Computed values

| Crystal | Symmetry | System | Functional | Remark | Result | expt. |
|---|---|---|---|---|---|---|
| Mg₅ZnO₆ | - | (100) slab, film thickness ~13 Å | WC | - | electron affinity χ 1.47 eV | - |
| hexagonal Ga₂AlN₃ | P6₃mc, No. 186 | point defect Si(Ga) (site 1 of 2), site fraction 1/12 | PW91 | - | computed widest gap in the density of states around EF 2.068 eV; computed energy of the lowest unoccupied state relative to the highest occupied state 0.000 eV | Ga2AlN3 (alloy, P63mc): band gap 4.09 eV (film, photoluminescence peak) |
| cubic Cd₃ZnSe₄ | P4̄3m, No. 215 | - | GGA-PBE | - | ΔEf -0.64 eV per atom | - |
| orthorhombic Ga₆PAs₃Sb₂ | Pmm2, No. 25 | - | PBE+D3 | - | computed energy of the lowest unoccupied state relative to the highest occupied state 0.000 eV | - |
| trigonal InGa₂As₃ | P3m1, No. 156 | point defect Sn(As) (site 5 of 6), site fraction 1/18 | r²SCAN | doubtful: the moment doesn't fit the electron count, so bands are partly filled on this k-mesh | net magnetic moment of the simulation cell (spin only) 0.556 μB; maximum site-projected spin moment 0.107 μB | - |
| ilmenite-type MnNiO₃ | - | neutral point defect Oᵢ, 40-site supercell | r²SCAN+rVV10 | - | net magnetic moment of the simulation cell (spin only) 8 μB; maximum site-projected spin moment 2.424 μB | - |
| monoclinic Ga₄ScAlN₆ | Cm, No. 8 | point defect S(N) (site 2 of 6), site fraction 1/18 | r²SCAN | - | substitutional energy 3.19 eV | - |
| trigonal WMoSe₂Te₂ | P3m1, No. 156 | point defect Sb(Te) (site 3 of 4), site fraction 1/12 | rev-vdW-DF2 | doubtful | net magnetic moment of the simulation cell (spin only) 0.022 μB; maximum site-projected spin moment 0.003 μB | - |